Crystal & Symmetry & measured & Theory & Formation energy [eV/atom] \\
\hline
monoclinic silicon monoselenide & C2/m & - & r2SCANh & -0.32 \\
cubic In5SnO8 & F-43m & - & r2SCAN+rVV10 & -1.65 \\
tetragonal LiBaAgSiTe4 & I-4 & - & HSE06+D3 & -0.83 \\
rhombohedral YIr(BO3)2 & R-3 & - & r2SCAN & -2.45 \\
orthorhombic TlBi & Pmma & - & r2SCAN+rVV10 & 0.01 \\
Hg3Te2S & Imm2 & - & r2SCAN+rVV10 & -0.16 \\
hexagonal NiGa & P6/mmm & NiGa (Pm-3m): formation enthalpy -0.4654 eV/atom (powder, 298 K, direct synthesis calorimetry) & r2SCAN & -0.40 \\
tetragonal Y5Pd2Bi & I4/mcm & - & r2SCAN & -0.76 \\
tetragonal Bi2O2ICl & P4/nmm & - & r2SCAN+rVV10 & -1.30 \\
tetragonal La4Al3O10 & I4/mmm & - & r2SCAN & -3.54 \\
monoclinic Na3AgCu4O8 & P2/m & - & r2SCAN+U & -0.96 \\
orthorhombic Li2Ni6RhH9 & Immm & - & r2SCAN & -0.13 \\